{"formula": "Hf1 Ni2 Sb1", "sg": "P63/mmc", "xc": "GGA-PBEsol", "ΔHf [eV atom⁻¹]": -0.58}
{"formula": "Mn1 Te2 Zn1", "sg": "R3m", "xc": "GGA-PBEsol", "remark": "not the ground state", "ΔHf [eV atom⁻¹]": -0.13}
{"formula": "Co1 Ni2 Pt3", "sg": "P4/mmm", "xc": "GGA-PBEsol", "ΔHf [eV atom⁻¹]": -0.09}
{"formula": "B2 Ga3 In3 N8", "sg": "Cm", "xc": "r2SCAN+rVV10", "remark": "doubtful: it includes the strain energy of another functional's geometry", "ΔHf [eV atom⁻¹]": -0.31}
{"formula": "Ga2TeSe", "sg": "P3m1", "xc": "r²SCAN", "remark": "doubtful: it includes the strain energy of another functional's geometry", "ΔHf [eV atom⁻¹]": -0.54}
{"formula": "Bi1 Sb1 Sn1 Te4", "sg": "P21/m", "xc": "r2SCAN+rVV10", "remark": "doubtful: it includes the strain energy of another functional's geometry", "ΔHf [eV atom⁻¹]": -0.22}
{"formula": "Pt1 Te1", "sg": "R-3m", "xc": "WC", "remark": "doubtful: it includes the strain energy of another functional's geometry", "ΔHf [eV atom⁻¹]": -0.19}
{"formula": "Fe1 Sb2 Sc3 Y3", "sg": "Amm2", "xc": "LAK", "ΔHf [eV atom⁻¹]": -0.44}
{"formula": "C1 N3 Zr4", "sg": "Pm-3m", "xc": "MACE-MPA-0 (machine-learned potential)", "ΔHf [eV atom⁻¹]": -1.58}
{"formula": "BaSrGa8", "sg": "C2/m", "xc": "PBE+D3(BJ)", "remark": "doubtful: it includes the strain energy of another functional's geometry", "ΔHf [eV atom⁻¹]": -0.46}
{"formula": "Mo1 N2 Ti1", "sg": "P-6m2", "xc": "DFT-LDA", "remark": "doubtful: it includes the strain energy of another functional's geometry", "ΔHf [eV atom⁻¹]": -1.67}
{"formula": "disodium metasilicate", "sg": "Cmc21", "xc": "AM05", "ΔHf [eV atom⁻¹]": -2.35, "measured": "formation enthalpy -1554.9 kJ/mol (298 K)"}
{"formula": "Hf1 S1 Se1 Si2 Zr1", "sg": "Imm2", "xc": "GGA-PBEsol", "ΔHf [eV atom⁻¹]": -1.20}
{"formula": "lithium aluminum disulfide", "sg": "R3m", "xc": "SevenNet-0 (machine-learned potential)", "ΔHf [eV atom⁻¹]": -1.16}
{"formula": "Ge1 Se1 Sn2 Te2", "sg": "P3m1", "xc": "PET-OMAD-S (machine-learned potential)", "ΔHf [eV atom⁻¹]": -0.27}
{"formula": "Ge1 N4 Si1 Zn2", "sg": "Pc", "xc": "GGA-PBEsol", "ΔHf [eV atom⁻¹]": -0.62}
{"formula": "tetragonal strontium zirconium trioxide", "sg": "I4/mcm", "xc": "GGA-PBEsol", "ΔHf [eV atom⁻¹]": -3.38, "measured": "SrZrO3 (orthorhombic perovskite, Pnma): formation enthalpy -1768 kJ/mol (powder, 298.15 K, emf third-law analysis combined with binary oxide data)"}
{"formula": "C3 Hf2 N1 Zr2", "sg": "R-3m", "xc": "PET-MAD-S 1.6 (machine-learned potential)", "ΔHf [eV atom⁻¹]": -1.35}
{"formula": "Pb2 Pd1 Sn2", "sg": "P2/c", "xc": "GGA-PBEsol", "remark": "doubtful: it includes the strain energy of another functional's geometry", "ΔHf [eV atom⁻¹]": -0.20}
{"formula": "Hf1 O4 S2 Te2 Zr3", "sg": "P1", "xc": "r²SCAN", "remark": "doubtful: it includes the strain energy of another functional's geometry", "ΔHf [eV atom⁻¹]": -2.47}
{"formula": "tetragonal WO3", "sg": "P4/ncc", "xc": "DFT-LDA", "remark": "doubtful: it includes the strain energy of another functional's geometry", "ΔHf [eV atom⁻¹]": -2.51, "measured": "WO3 (monoclinic, P21/c): formation enthalpy -842.7 kJ/mol (298 K)"}
{"formula": "Ga1 In4 P5", "sg": "R3m", "xc": "SevenNet-0+D3(BJ) (machine-learned potential)", "ΔHf [eV atom⁻¹]": -0.19}
{"formula": "wurtzite cadmium monoxide", "xc": "r²SCAN", "ΔHf [eV atom⁻¹]": -1.18, "measured": "CdO (fcc, Fm-3m): formation enthalpy -258.2 kJ/mol (298 K)"}
{"formula": "Pt1 S2 Se2 Sn1", "sg": "C2/m", "case": "2D slab, 1 layer", "xc": "GGA-PBE", "remark": "doubtful: it includes the strain energy of another functional's geometry", "ΔHf [eV atom⁻¹]": -0.34}